DFT results

- GeSi11 [P3m1]: DFT-PBEsol elastic stiffness constant C33 188.8 GPa, elastic stiffness constant C44 55.11 GPa
- wurtzite BeTe [P63mc]: PBE+D3(BJ) elastic stiffness constant C33 145.6 GPa, elastic stiffness constant C44 34.44 GPa
- WNbS2Te2 [P-6m2]: PBE+D3(BJ) elastic stiffness constant C33 69.84 GPa, elastic stiffness constant C44 21.67 GPa
- 2H-SiGe: DFT-r2SCAN elastic stiffness constant C33 209.2 GPa, elastic stiffness constant C44 50.85 GPa, Poisson's ratio from the Hill-averaged bulk and shear moduli 0.203, HV (empirical estimate) 9.516 GPa, longitudinal sound velocity vl (polycrystalline) 6.559 km/s, polycrystalline transverse sound velocity 4.006 km/s
- AlInPAs [P3m1]: PBE+D3 elastic stiffness constant C33 140.0 GPa, elastic stiffness constant C44 27.28 GPa, Poisson's ratio from the Hill-averaged bulk and shear moduli 0.280, HV (empirical estimate) 5.065 GPa, longitudinal sound velocity vl (polycrystalline) 5.121 km/s, polycrystalline transverse sound velocity 2.830 km/s
- tetragonal TiPbO3 [P4mm]: PBE+U elastic stiffness constant C33 44.89 GPa, elastic stiffness constant C44 36.65 GPa, Poisson's ratio from the Hill-averaged bulk and shear moduli 0.251, longitudinal sound velocity vl (polycrystalline) 4.042 km/s, polycrystalline transverse sound velocity 2.332 km/s, Debye temperature ΘD from the average sound velocity 319.4 K [experiment: C33 = 70 GPa (single crystal, Brillouin scattering), C44 = 71 GPa (single crystal, Brillouin scattering), Poisson's ratio = 0.2 (perovskite, ceramic, approximate), Debye temperature = 337 K (polycrystal, calorimetric, specific heat)]
- WZ GaAs: DFT-PBEsol elastic stiffness constant C33 155.1 GPa, elastic stiffness constant C44 34.44 GPa, Poisson's ratio from the Hill-averaged bulk and shear moduli 0.246, HV (empirical estimate) 6.451 GPa, longitudinal sound velocity vl (polycrystalline) 4.889 km/s, polycrystalline transverse sound velocity 2.839 km/s [experiment: GaAs (F-43m): Poisson's ratio = 0.24, Knoop hardness = 750 kgf/mm² (300 K), longitudinal speed of sound = 5.24 km/s, transverse speed of sound = 3.35 km/s (300 K)]
- hcp Cd [P63/mmc]: DFT-PBEsol elastic stiffness constant C33 49.24 GPa, elastic stiffness constant C44 12.55 GPa, longitudinal sound velocity vl (polycrystalline) 3.061 km/s, polycrystalline transverse sound velocity 1.525 km/s, Debye temperature ΘD from the average sound velocity 184.1 K [experiment: C33 = 51.3 GPa (hexagonal, single crystal, 293 K, isothermal), C44 = 18.5 GPa (hexagonal, single crystal, 293 K, ultrasonic), longitudinal speed of sound = 2780 m/s, or 2.78 km/s (293 K), transverse speed of sound = 1.5 km/s (polycrystal, 293 K), Debye temperature = 165 K (calorimetric, heat capacity fit)]
- ZnCdSe2 [P-4m2]: DFT-PBEsol elastic stiffness constant C33 77.27 GPa, elastic stiffness constant C44 28.80 GPa
- Mg2PBr [R3m]: PBE+D3 elastic stiffness constant C33 35.05 GPa, elastic stiffness constant C44 6.19 GPa
- ZrSF2 [P4/mmm]: DFT-PBEsol elastic stiffness constant C33 317.8 GPa, elastic stiffness constant C44 21.61 GPa, Poisson's ratio from the Hill-averaged bulk and shear moduli 0.303, longitudinal sound velocity vl (polycrystalline) 6.905 km/s, polycrystalline transverse sound velocity 3.668 km/s, Debye temperature ΘD from the average sound velocity 442.3 K
- Ge3BrI5 [P3m1]: DFT (LDA) elastic stiffness constant C33 26.98 GPa, elastic stiffness constant C44 6.55 GPa, Poisson's ratio from the Hill-averaged bulk and shear moduli 0.282
- δ-WC: DFT-r2SCAN elastic stiffness constant C33 991.5 GPa, elastic stiffness constant C44 314.3 GPa, Poisson's ratio from the Hill-averaged bulk and shear moduli 0.201, longitudinal sound velocity vl (polycrystalline) 7.135 km/s, polycrystalline transverse sound velocity 4.363 km/s, Debye temperature ΘD from the average sound velocity 656.9 K [experiment: C33 = 972 GPa (single crystal, ultrasonic pulse-echo), C44 = 328 GPa (single crystal), Poisson's ratio = 0.23 (α-WC), longitudinal speed of sound = 6655 m/s, or 6.655 km/s, transverse speed of sound = 4.4 km/s (ceramic, 98.5% dense, sound velocity measurement), Debye temperature = 493 K (calorimetric)]
- SnZnPF [P4/mmm]: DFT-PBEsol elastic stiffness constant C33 227.8 GPa, elastic stiffness constant C44 16.73 GPa, Poisson's ratio from the Hill-averaged bulk and shear moduli 0.333, longitudinal sound velocity vl (polycrystalline) 4.423 km/s, polycrystalline transverse sound velocity 2.212 km/s, Debye temperature ΘD from the average sound velocity 281.3 K
- In2AlP3 [I-4m2], on the lattice of In2AlAs3: DFT-r2SCAN elastic stiffness constant C33 80.49 GPa, elastic stiffness constant C44 45.51 GPa, Poisson's ratio from the Hill-averaged bulk and shear moduli 0.182, longitudinal sound velocity vl (polycrystalline) 5.097 km/s, polycrystalline transverse sound velocity 3.179 km/s, Debye temperature ΘD from the average sound velocity 350.0 K
- InH2F [P4/mmm]: PW91 elastic stiffness constant C33 222.3 GPa, elastic stiffness constant C44 9.98 GPa, Poisson's ratio from the Hill-averaged bulk and shear moduli 0.290, longitudinal sound velocity vl (polycrystalline) 4.984 km/s, polycrystalline transverse sound velocity 2.709 km/s, Debye temperature ΘD from the average sound velocity 358.5 K